compound & symmetry & case & theory & result & measured \\
\hline
Ti2TaB6 & R-3m & - & DFT (r2SCAN) & volume 9 Å³ per atom & - \\
VReFe$_{2}$ & #216 & double counting: fixed, kelvin: 600 & PBEsol+DMFT at 600 K with a fixed double counting & magnetic ions' share of the states at the poorer edge of the gap by DMFT, taken as 0 if there is no gap or a wide band sets it 0.0 % & - \\
CaMgS$_{2}$ & #186 & - & r2SCANh & theoretical band gap 4.0 eV & - \\
iridium pentafluoride & #63 & - & DFT (PBE) & magnetic moment 0.0 μB per atom & - \\
Cs$_{3}$FeO$_{4}$ & #62 & - & r2SCAN+U & volume 22 Å³ per atom & - \\
Cu2ZrIn & Fm-3m & - & DFT (r2SCAN) & bulk modulus 130 GPa & - \\
CdNiPt$_{2}$O$_{6}$ & #65 & - & DFT (r2SCAN) & theoretical band gap 0.4 eV & - \\
rhodium oxyhydroxide & #198 & - & r2SCAN+rVV10 & magnetic moment 0.0 μB per atom & - \\
RaAu$_{2}$SnTe$_{4}$ & #23 & - & r2SCAN+rVV10 & magnetic moment 0.0 μB per atom & - \\
WMoOBr$_{3}$Cl$_{4}$ & #1 & - & r2SCAN+rVV10 & largest atomic moment 2.18 μB; magnetisation 0.12 T & - \\
FeBe$_{2}$ & #227 & - & DFT (r2SCAN) & bulk modulus 153 GPa & - \\
LuZrCo$_{2}$Si$_{6}$ & #63 & ISPIN = 1 & DFT (r2SCAN) & formation energy -0.6 eV per atom & - \\
Li$_{2}$NiF$_{5}$ & #8 & - & r2SCAN+U & largest atomic moment 0.92 μB; magnetisation 0.00 T; lead of parallel spins over the best other order -51.6 meV per magnetic atom & - \\
Tm2ScAs2 & P4/mbm & - & DFT (PBE) & volume 22 Å³ per atom & - \\
cadmium aluminum selenide & #166 & - & HSEsol & theoretical least direct gap 1.49 eV; density 4.62 g/cm³; energy above competing phases 97 meV/atom & CdAl2Se4 (I-4): band gap 2.95 eV (single crystal, 295 K, transmittance and reflectance); CdAl2Se4 (tetragonal, chalcopyrite type, I-4): density 4.54 g/cm³ (calculated from X-ray cell) \\
Nb$_{5}$Si$_{3}$C Nowotny phase & - & - & DFT (r2SCAN) & formation energy -0.7 eV per atom & - \\